DFT results

1. low-temperature GeS2 (space group Fdd2, orthorhombic): PBE0 (remark: it relaxed far from the starting structure) a 10.937 angstrom, cell parameter along the b axis 22.781 angstrom, length of lattice vector c 8.328 angstrom [experiment: a = 11.66, b = 22.34, c = 6.86 Å (diffraction, on the paper's own axes)]
2. chalcopyrite AlAgTe2: PBE+D3 a 6.324 angstrom, length of lattice vector c 12.010 angstrom [experiment: a = 6.309, c = 11.85 Å (chalcopyrite, 298 K)]
3. W2YbLiO8 (space group P2/c, monoclinic): r2SCAN+rVV10 a 4.953 angstrom, cell parameter along the b axis 5.796 angstrom, length of lattice vector c 10.785 angstrom, angle between the a and c axes 114.47 °
4. monazite-(Nd) (NdPO4): LAK a 6.454 angstrom, cell parameter along the b axis 7.023 angstrom, length of lattice vector c 8.199 angstrom, angle between the a and c axes 126.25 ° [experiment: b = 6.95 Å (diffraction, on the paper's own axes)]
5. hydroxyl topaz (Al2SiO6H2) (space group Pnma, orthorhombic): rVV10 a 9.067 angstrom, cell parameter along the b axis 8.639 angstrom, length of lattice vector c 4.714 angstrom
6. tetragonal KO2 (space group I4/mmm): SCAN a 3.842 angstrom, length of lattice vector c 6.596 angstrom [experiment: a = 5.72 Å (C11a type, tetragonal, face-centred tetragonal cell setting)]
7. cubic BAs (space group F-43m, cubic): PBE+D3 a 4.764 angstrom [experiment: a = 4.777 Å]
8. OsNaO3 (space group Pnma, orthorhombic): r2SCANh a 5.363 angstrom, cell parameter along the b axis 7.546 angstrom, length of lattice vector c 5.304 angstrom [experiment: a = 5.383, b = 7.576, c = 5.324 Å (powder, X-ray diffraction at ambient conditions, on the paper's own axes)]
9. Bi4Pb7Se13 (space group C2/m, monoclinic): optB88-vdW a 14.255 angstrom, cell parameter along the b axis 4.272 angstrom, length of lattice vector c 23.826 angstrom, angle between the a and c axes 96.82 ° [experiment: a = 13.991, b = 4.262, c = 23.432 Å (300 K, on the paper's own axes)]
10. rock-salt CoO (space group Fm-3m): hybrid DFT (HSE06) a 4.250 angstrom [experiment: a = 4.249 Å (B1)]
11. CaTi2O4-type Cr2MgO4: r2SCANh a 2.840 angstrom, cell parameter along the b axis 9.468 angstrom, length of lattice vector c 9.650 angstrom [experiment: a = 2.851, b = 9.489, c = 9.679 Å (powder, X-ray diffraction, on the paper's own axes)]
12. SnMn3 (space group P63/mmc, hexagonal): hybrid DFT (HSE06) a 5.976 angstrom, length of lattice vector c 4.778 angstrom [experiment: a = 5.66, c = 4.53 Å (hexagonal DO19)]
13. Nd3Te4 (space group I-43d): r2SCANh a 9.545 angstrom [experiment: a = 9.43 Å (diffraction)]
14. InBr (space group Cmcm): rVV10 a 4.534 angstrom, cell parameter along the b axis 12.456 angstrom, length of lattice vector c 4.676 angstrom [experiment: a = 4.46, b = 12.39, c = 4.73 Å (diffraction, on the paper's own axes)]
15. α-BeCl2: DFT-PBEsol a 5.693 angstrom, cell parameter along the b axis 10.499 angstrom, length of lattice vector c 5.197 angstrom [experiment: a = 5.285, b = 9.807, c = 5.227 Å (diffraction, on the paper's own axes)]
16. CsTa3O12Se2 (space group P-3m1, trigonal): MS2 a 5.539 angstrom, length of lattice vector c 10.774 angstrom [experiment: a = 5.515, c = 10.571 Å (293 K, diffraction)]